Computed values

Crystal  Symmetry  System  Theory  Remark  Average volume per atom [Å³ per atom]  expt.
ZrPtAs2Cl2  No. 10  under an applied pressure of 1.5 GPa  r2SCAN+D3(BJ)  -  21.2  -
PbGeSiO6  No. 3  -  PBE  -  18.1  -
Sn2GeSi  No. 25  -  PBE  -  28.8  -
PtAu  R-3m  -  EAM (force field)  -  16.0  -
bct In  -  -  WC  -  26.3  volume = 26.14 Å³/atom (diffraction)
HgZnSe2  No. 160  +2.4% equibiaxial strain in (11-20)  Stillinger-Weber (force field)  -  26.0  -
AlBNP  P3m1  -  PBE  -  11.6  -
LuIn2Bi2As  No. 187  under an applied pressure of 0.5 GPa  LDA  -  34.2  -
Pt2AgCu5  No. 65  -  SevenNet-l3i5 (machine-learned potential)  -  13.7  -
MgPt  No. 221  -  PBEsol  -  15.4  -
Ca2AsCl  No. 156  +1.5% equibiaxial strain in (0001)  PET-MAD-S 1.6 (machine-learned potential)  -  30.5  -
Ba3Ti2SnO9  Cmmm  -3% biaxial strain in the (001) plane  rigid-ion Morse (force field)  -  12.8  -
damiaoite (PtIn2)  -  -  r2SCAN  -  22.0  volume = 21.48 Å³/atom (diffraction)
TiSeS  P-3m1  -  GFN1-xTB (tight binding)  doubtful: it relaxed to a cell whose proportions differ from the given one's by over 8%  18.2  -
PbAl7  No. 166  -  r2SCAN  -  18.5  -
HfNb3O8  No. 71  under an applied pressure of 3 GPa  PBE  -  12.0  -